Benchmark for Ca14Si19 (R-3c)

Formation energy
- measured: -1465 kJ/mol, or -0.4602 eV/atom (formation enthalpy, powder, 298 K, Knudsen effusion mass spectrometry and microbalance)
- measured: -1500 kJ/mol, or -0.46 eV per atom (formation enthalpy, give or take 0.024, at 298 K, from vapour pressures by Knudsen effusion)
- calculated, r²SCAN: -0.526 eV/atom